Simulation summary

Crystal & Space group & System & Theory & Remark & Volume per atom [Å3/atom] & lab value \\
\hline
Föppl-structure dilithium peroxide & - & -1.5% biaxial strain parallel to (10$\bar{1}$0) & PET-MAD-S 1.6 (machine-learned potential) & - & 8 & unstrained LiO (P63/mmc): volume 8.47 Å³/atom (diffraction) \\
cobalt phosphoselenide & P2$_{1}$/c & -1.2% biaxial strain parallel to (100) & PBEsol & - & 14 & - \\
Zr$_{2}$WGe$_{2}$ & P4/mbm & - & PET-MAD-S 1.6 (machine-learned potential) & - & 18 & - \\
C$_{10}$H$_{12}$P$_{2}$O$_{4}$ & P$\bar{1}$ & - & rVV10 & - & 10 & - \\
V$_{2}$FePt$_{5}$ & P$\bar{4}$m2 & - & MACE-MPA-0 (machine-learned potential) & - & 15 & - \\
HfPd$_{2}$Al & P6$_{3}$/mmc & - & r2SCAN & - & 17 & - \\
Cu4Cd2HfSnS8 & Amm2 & -1.6% uniaxial strain along [100] & r2SCAN & - & 21 & - \\
Sn$_{5}$Ge$_{10}$Pb & P3m1 & +2% biaxial strain parallel to (0001) & r2SCAN & - & 29 & - \\
V7Ge & Pm-3 & - & HSE06 & - & 13 & - \\
C$_{12}$H$_{12}$Te$_{4}$ & C2/m & external pressure of 4.5 GPa & rVV10 & - & 11 & - \\
CsNaZn$_{3}$O$_{4}$ & Cm & - & PBEsol & - & 14 & - \\
Ti$_{3}$V$_{3}$CN$_{5}$ & P3m1 & - & MACE-MPA-0 (machine-learned potential) & - & 9 & - \\
ordered Ca$_{0.2}$Sr$_{0.8}$O & C2/m & - & rigid-ion Morse (force field) & - & 16 & - \\
TiFe$_{6}$Ge$_{4}$Si$_{2}$ & P6/mmm & - & PBEsol & doubtful & 12 & - \\
Hf2RuPdP2 & Pmm2 & - & PBEsol & - & 17 & - \\
FeRu$_{5}$Si$_{4}$ & P4/mmm & - & r2SCAN+rVV10 & not the ground state & 12 & - \\
Ga$_{2}$Sb$_{2}$Se$_{3}$Te$_{3}$ & P2/m & - & rVV10 & - & 29 & - \\
AgPtB & P$\bar{3}$m1 & -1% uniaxial deformation along [11$\bar{2}$0] & r2SCAN & - & 13 & - \\
H$_{4}$FeO$_{2}$Br$_{2}$ & C2/m & - & LDA+U & - & 13 & - \\
CaLiP & P6$_{3}$/mmc & - & r2SCAN & - & 19 & - \\
Ta2Zn3Al3 & Pmmm & - & PBEsol & - & 15 & - \\
Au$_{3}$NbS$_{3}$Se & R3m & - & PET-OMat-S (machine-learned potential) & - & 27 & - \\
In$_{3}$AlN$_{2}$As$_{2}$ & P3m1 & - & r2SCAN+SOC & - & 20 & - \\
Sr$_{3}$NbN$_{3}$ & Cmcm & - & SevenNet-0+D3(BJ) (machine-learned potential) & - & 20 & - \\